Within r2SCAN meta-GGA, IrSiTe (P2$_1$/c, no. 14) is found to have a lowest Γ-point phonon frequency excluding acoustic modes (imaginary reported as negative) of 93.17 1/cm, an average lattice thermal conductivity at 300 K of 27.04 W/mK and an average lattice thermal conductivity of the isotopically pure crystal at 300 K of 28.12 W/mK. TaMo$_4$ (I4/m, no. 87) (+2.4% equibiaxial strain in (001)) was studied in r2SCAN meta-GGA (remark: without LO-TO splitting), where its ω$_{max}$(Γ) equals 244 1/cm. Y$_2$BiSbS$_6$ (Pm, no. 6) was studied in HSE06 hybrid DFT, where its calculated minimum vertical band gap equals 1.515 eV. Within DFT (PBEsol), PdLiIn2 (Fm-3m) is found to have a density of states within about 0.2 eV of the Fermi energy of 0.261 states/eV per atom and an average v$_F$ of 10.47 10⁵ m/s. BaAuCd$_3$ (I4mm, no. 107) was studied in r²SCAN+SOC, where its mean atomic volume equals 26.9 Å3/atom. Experimentally, unstrained VPd3 (I4/mmm) has a volume of 14.34 Å³/atom (diffraction). TiAl3-type VPd$_3$ (-2% equibiaxial strain in (001)) was studied in DFT (PBEsol), where its mean atomic volume equals 13.8 Å3/atom. Within MS-B86bl, MoNiGa (P-62m, no. 189) (remark: doubtful: it includes the strain energy of another functional's geometry) is found to have a heat of formation of -0.07 eV per atom. wurtzite magnesium selenide (+2.4% equibiaxial strain in (11-20)) was studied in DFT (PBEsol) (remark: without LO-TO splitting), where its ω$_{max}$(Γ) equals 284 1/cm. ZnHgSeTe (P3m1) (-1.5% biaxial strain in the (001) plane) was studied in PET-OMAD-S (machine-learned potential), where its E$_{strained}$ − E$_{unstrained}$ equals 2.882 meV per atom and its average of the two in-plane principal stresses (tension taken as positive) equals -1.157 GPa. Within r2SCAN meta-GGA, GeSiCSn (Cc, no. 9) (external pressure of 10 GPa) (remark: without LO-TO splitting) is found to have an ω$_{max}$(Γ) of 819 1/cm. Within HSE06 hybrid DFT, PbZn$_3$Se$_4$ (R3m, no. 160) is found to have a heat of formation of -0.71 eV per atom. Within SOGGA, K$_3$Na$_3$Sb$_2$AsH$_3$ (R3, no. 146) (remark: doubtful: it includes the strain energy of another functional's geometry) is found to have a heat of formation of -0.24 eV per atom. Within r²SCAN+D4, Ag$_2$CdSiS$_4$ (Pmn2$_1$, no. 31) is found to have an effective mass of electrons of 0.22 m0. Measurements on HfSiO4 (phase not stated) find an electronic permittivity of 3.8. hafnon (hafnium silicate) was studied in DFT-LDA, where its average high-frequency dielectric constant equals 3.969, its mean long-wavelength refractive index equals 1.992 and its birefringence Δn (n$_e$ − n$_o$) equals 0.054. ScRhCu2 (P4/mmm) was studied in TM, where its mean atomic volume equals 13.9 Å3/atom. Within DFT (PBEsol), Sb$_4$Te$_4$SeS$_3$ (P1, no. 1) is found to have a heat of formation of -0.13 eV per atom. Within HSE06 hybrid DFT, Ta2NbMoP4 (Pmm2) is found to have a density of states within about 0.2 eV of the Fermi energy of 0.275 states/eV per atom. Within SevenNet-0 (machine-learned potential), TaNbMo3 (I4mm) is found to have a lowest Γ-point phonon frequency excluding acoustic modes (imaginary reported as negative) of 84.25 1/cm. Sr2NbO4 (I4/mmm) (on the lattice of Ba2NbO4) was studied in r2SCAN meta-GGA (remark: without LO-TO splitting), where its ω$_{max}$(Γ) equals 523 1/cm. Cs$_2$SeF$_2$Br$_2$Cl$_2$ (Fmmm, no. 69) was studied in r²SCAN+D3(BJ)-ATM, where its m$_h$* (harmonic average over directions) equals 2.399 m0 and its max. Γ phonon freq. (computed cell) equals 447.6 1/cm. Within r2SCAN meta-GGA, InGa3As4 (I-42m) (at 1.5 GPa) (remark: without LO-TO splitting) is found to have an ω$_{max}$(Γ) of 274 1/cm. Within DFT (PBEsol), VFePtPd (I-4m2, no. 119) (remark: doubtful) is found to have a heat of formation of -0.28 eV per atom. Within BLYP, La$_2$PbSnO$_6$ (R-3, no. 148) is found to have a mean atomic volume of 17.6 Å3/atom. TiNbSi$_4$ (F222, no. 22) was studied in DFT-LDA, where its mean atomic volume equals 13.8 Å3/atom. Within r²SCAN+SOC, Zr2Pd2LiAg (Amm2) is found to have a density of states within about 0.4 eV of the Fermi energy of 0.476 states/eV per atom. Within DFT (PBEsol), La$_4$Mg$_3$Ga (R-3m, no. 166) is found to have a density of states within about 0.2 eV of the Fermi energy of 1.002 states/eV per atom. Within DFT (PBEsol), NiAu$_3$ (P4/mmm, no. 123) is found to have an electron-phonon resistivity at 300 K of 3.2 μΩ-cm. Al$_4$P$_2$AsSb (P3m1, no. 156) was studied in HSE06 hybrid DFT, where its calculated minimum vertical band gap equals 1.151 eV and its m$_h$* (harmonic average over directions) equals 0.278 m0. Within TPSSh, NaTlS$_2$ (P-6m2, no. 187) is found to have a calculated bandgap energy of 1.71 eV. LaInSi$_2$ (P-3m1, no. 164) was studied in r2SCAN meta-GGA, where its cell length a equals 4.317 Å, its lattice parameter c equals 11.78 Å, its calculated density equals 5.412 g/cc, its nearest-neighbor distance averaged over all atoms equals 2.728 Å and its mean nearest-neighbour (NN) distance of silicon for a coordination number of 3 equals 2.560 Å. InCdF$_3$ (Pm-3m, no. 221) was studied in r2SCAN meta-GGA, where its m$_h$* (harmonic average over directions) equals 1.944 m0. Measurements on La2Ti2O7 (monoclinic perovskite, P21) find a band gap of 3.8 eV. Within GW (G0W0 from r²SCAN), lanthanum dititanate (C2/m, no. 12) is found to have a calculated bandgap energy of 6.04 eV.